First-principles data

Crystal & Symmetry & System & Functional & Remark & Result & experiment \\
\hline
SnReS2Se2 & P3m1, trigonal & - & DFT (PBE) & - & mean density of states in a window of roughly ±0.2 eV centred on EF 0.409 states/eV per atom; electron spin polarization in an energy window around EF 62.05 %; largest local magnetic moment (spin contribution) 0.938 μB & - \\
intermetallic FeCoPtNi & Pmmm, orthorhombic & - & r2SCAN meta-GGA & - & mean density of states in a window of roughly ±0.2 eV centred on EF 0.460 states/eV per atom; average vF 4.633 10⁵ m/s; electron spin polarization in an energy window around EF -37.14 %; largest local magnetic moment (spin contribution) 3.131 μB & - \\
intermetallic GdAuSn & F-43m, cubic & - & HSE06 hybrid DFT & - & calculated bandgap 0.00 eV & - \\
ordered GaP0.75As0.25 & Cm, monoclinic & [010] axis strained uniaxially by +3% & SCAN & doubtful & electron effective mass 0.12 mₑ & - \\
Rb2Hf2O5 & P4/mmm & - & DFT (PBE) & - & V/N 16.8 Å^3/atom & - \\
KLaHf2O6 (potassium lanthanum hafnium oxide) & Amm2, orthorhombic & - & DFT (PBE) & - & electron effective mass 0.63 mₑ & - \\
palladium dibromide & C2/c, monoclinic & sheared by +2.4% between the [001] and [010] axes & PBE+D3(BJ) & - & electron effective mass 0.59 mₑ & - \\
TaHfN2 (tantalum hafnium nitride) & P4/mmm, tetragonal & - & PET-OMat-S (machine-learned potential) & - & V/N 11.2 Å^3/atom & - \\
ordered GaP0.5As0.25Sb0.25 & P-42m, tetragonal & - & DFT (PBEsol) & - & Debye characteristic temperature from elastic data 345.3 K & - \\
MgGeO2 & Pm, monoclinic & - & DFT (PBE) & - & density 3.494 g cm⁻³; average distance from each atom to its closest neighbor 1.957 angstrom; lattice parameter along the a axis 5.081 angstrom; unit-cell edge length b 3.298 angstrom; unit-cell edge length c 14.65 angstrom; ∠(a, c) of the conventional cell 92.81 deg & - \\
NiGaAs & F-43m & on the lattice of NiSiAs & DFT-LDA & - & average distance from each atom to its closest neighbor 2.422 angstrom; avg. NN distance at the Ga site (4 neighbors) 2.422 angstrom & - \\
As4Ga3AlN8 & P3m1 & - & DFT-LDA & doubtful: it includes the strain energy of another functional's geometry & ΔHf -0.16 eV per atom & - \\
ordered RuGe0.5Si0.5 & P21, monoclinic & [010] axis strained uniaxially by +1.6% & DFT (PBE) & - & lattice parameter along the a axis 4.783 angstrom; unit-cell edge length b 4.893 angstrom; unit-cell edge length c 4.795 angstrom; density 8.964 g cm⁻³; average distance from each atom to its closest neighbor 2.430 angstrom; smallest first-neighbour distance of ruthenium 2.417 angstrom & - \\
SrCeO3 & P3m1 & - & DFT (PBE) & - & Debye characteristic temperature from elastic data 281.9 K & - \\
nickel monoxide & R-3m, rhombohedral & (0001) biaxial strain, ε = +3% & DFT (PBE) & - & V/N 9.4 Å^3/atom & unstrained NiO (Fm-3m): volume 9.08 Å³/atom (diffraction) \\
ordered Hf0.5Zr0.5Se2 & - & two-dimensional (2D) nanosheet, uniaxial strain εxx = +1.5%, x ∥ shortest lattice vector & HSE06 hybrid DFT & - & EA 4.90 eV & - \\
Ir2CoNi5Si8 (iridium cobalt nickel silicide) & Pm, monoclinic & +2% [010] uniaxial strain, lateral dimensions fixed & DFT (PBE) & - & mean density of states in a window of roughly ±0.4 eV centred on EF 0.326 states/eV per atom; E_strained − E_unstrained 3.188 meV atom⁻¹; σ (uniaxial, tension positive) 4.002 GPa & - \\
L12 CuPt3 & Pm-3m, cubic & sheared by +3.6% between the [110] and [001] axes & DFT-LDA & doubtful & shear stress 4.441 GPa & - \\
Si8CGe7 & Amm2 & - & DFT-LDA & - & mean density of states in a window of roughly ±0.4 eV centred on EF 0.068 states/eV per atom & - \\
rhombohedral bismuth & - & P = 1.5 GPa & DFT (PBE) & without LO-TO splitting & top zone-centre optical mode 99 cm⁻¹ & Bi (rhombohedral (A7), R-3m) at ambient pressure: highest zone-centre phonon 98 cm⁻¹ (Raman) \\
FeNiSi2O6 & R-3, rhombohedral & - & MACE-MPA-0 (machine-learned potential) & - & V/N 11.1 Å^3/atom & - \\
Mg2CaHgO4 (magnesium calcium mercury oxide) & R3m, rhombohedral & - & DFT-LDA & doubtful: it includes the strain energy of another functional's geometry & ΔHf -2.51 eV per atom & - \\
ordered Ga0.75Al0.25N & P3m1, trigonal & (0001) biaxial strain, ε = -0.5% & GFN1-xTB (tight binding) & - & V/N 12.7 Å^3/atom & - \\
ordered Sn0.5Ge0.5Se & Pmc21, orthorhombic & [100] axis strained uniaxially by +1% & GLLB-SC & - & calculated direct gap Eg,dir 1.492 eV & - \\
InGa2Sb3 (indium gallium antimonide) & R3, rhombohedral & - & r²SCANh & - & calculated direct gap Eg,dir 0.442 eV & - \\
cubic cobalt monogermanide & - & - & WC & - & V/N 12.1 Å^3/atom & - \\
Hg3S2Se & I-4m2, tetragonal & constrained to the Cd3S2Se lattice & DFT (PBEsol) & doubtful & stiffness matrix element C44 18.99 GPa; Voigt-Reuss-Hill Poisson ratio ν_VRH 0.409; longitudinal sound velocity vl (polycrystalline) 3.216 km/s; transverse wave speed cT in a polycrystalline solid 1.259 km/s; Debye characteristic temperature from elastic data 143.6 K & - \\
NbSiC2 & P3m1 & +1% biaxial strain in the (0001) plane & r2SCAN meta-GGA & - & lattice parameter along the a axis 3.256 angstrom; unit-cell edge length c 10.86 angstrom; density 4.832 g cm⁻³; average distance from each atom to its closest neighbor 1.966 angstrom; smallest first-neighbour distance of carbon 1.869 angstrom; longest C bond length in the first coordination shell 2.179 angstrom & - \\
Ca2TiSnO6 (calcium titanium tin oxide) & Fm-3m, cubic & - & DFT (PBEsol) & - & calculated direct gap Eg,dir 3.203 eV & - \\
ZrO2 & P42/nmc & -1% biaxial strain in the (001) plane & DFT (PBE) & - & lattice strain Δd/d0 of the (001) planes 0.453 % & - \\
ZnTiCo6C2 & P4/mmm & - & MACE-MPA-0 (machine-learned potential) & - & incompressibility 212 GPa & - \\
intermetallic W6Mo & R-3, rhombohedral & (0001) biaxial strain, ε = +4.5% & r2SCAN meta-GGA & - & V/N 16.9 Å^3/atom & - \\